DFT results

Formula, Space group, Case, Theory, Volume [Å³ per atom], expt.
WN, P63mc, +1.6% biaxial strain in the (0001) plane, GGA-PBEsol, 10, unstrained WN (P-6m2): volume = 10.23 Å³/atom (diffraction)